Simulation summary

According to LDA, SrB6 (strontium hexaboride) [Pm-3m, #221] has an a of 4.135 Å. Experiment gives SrB6 (Pm-3m) a = 4.198 Å (CaB6 type, 300 K, X-ray diffraction).
According to HSE06, AuCl3 (gold(III) chloride) [P21/c, #14] has an a of 7.272 Å, a b of 11.755 Å, a lattice constant c of 7.017 Å and a lattice parameter β of 115.96 °. In experiments on it, a = 6.57, b = 11.04, c = 6.44 Å (X-ray cell quoted from Acta Cryst. 11, on the paper's own axes).
At the r2SCAN0 level, perovskite praseodymium scandate shows an a of 5.787 Å, a b of 8.018 Å and a lattice constant c of 5.598 Å. Measurements on it find a = 5.78, b = 8.025, c = 5.608 Å (298 K, diffraction, on the paper's own axes).
At the r2SCAN level, FeSi-type osmium monosilicide shows an a of 4.758 Å. Experiment gives it a = 4.729 Å (cubic).
At the AM05 level, cubic praseodymium dihydride shows an a of 5.505 Å. Experiment gives it a = 5.517 Å (fcc).
At the r2SCAN+rVV10 level, CsGdZnTe3 [Cmcm, #63] shows an a of 4.413 Å, a b of 16.711 Å and a lattice constant c of 11.714 Å. In the lab, it shows a = 4.416, b = 16.715, c = 11.699 Å (153 K, X-ray diffraction, on the paper's own axes).
According to revTPSS, rock salt calcium selenide [Fm-3m, #225] has an a of 5.932 Å. When CaSe (Fm-3m) is measured, a = 5.91 Å (rocksalt).
At the PBE+D3 level, demicheleite-(Br) (bismuth sulfobromide) shows an a of 8.167 Å, a b of 4.056 Å and a lattice constant c of 9.711 Å. As measured, BiSBr (Pnma) has a = 8.02, b = 4.01, c = 9.7 Å (diffraction, on the paper's own axes).
At the revTPSS level, cattierite (cobalt disulfide) shows an a of 5.474 Å. Experimentally, it has a = 5.534 Å (pyrite).
At the HSE06+D3 level, zabuyelite (lithium carbonate) shows an a of 8.269 Å, a b of 4.926 Å, a lattice constant c of 6.056 Å and a lattice parameter β of 114.83 °. Experimentally, Li2CO3 (C2/c) has a = 8.345, b = 4.975, c = 6.16 Å (4 K, neutron powder diffraction, on the paper's own axes).
According to HSE06, ZrTe3O8 [Ia-3, #206] has an a of 11.469 Å. Experimentally, ZrTe3O8 (Ia-3) has a = 11.308 Å (293 K, diffraction).
According to PBE0, Nb3Au [Pm-3n] has an a of 5.207 Å. In the lab, Nb3Au (Pm-3n) shows a = 5.211 Å (W3O type (cP8), polycrystal, X-ray diffraction).
At the PBE level, RbCu2VS4 [Ama2, #40] shows an a of 7.532 Å, a b of 18.718 Å and a lattice constant c of 5.432 Å. Experiment gives it a = 7.382, b = 18.187, c = 5.413 Å (293 K, diffraction, on the paper's own axes).
At the PBE0 level, BiTeI (bismuth telluroiodide) [P3m1, #156] shows an a of 4.382 Å and a lattice constant c of 7.419 Å. As measured, it has a = 4.336, c = 6.84 Å.
At the rVV10 level, NdTe2 (neodymium ditelluride) [P4/nmm, #129] shows an a of 4.581 Å and a lattice constant c of 9.202 Å. Experiment gives it a = 4.413, c = 9.026 Å (diffraction).
At the HSE06+D3 level, GdAlO3 perovskite [Pnma] shows an a of 5.249 Å, a b of 7.368 Å and a lattice constant c of 5.199 Å. When GdAlO3 (Pnma) is measured, a = 5.305, b = 7.449, c = 5.254 Å (295 K, diffraction, on the paper's own axes).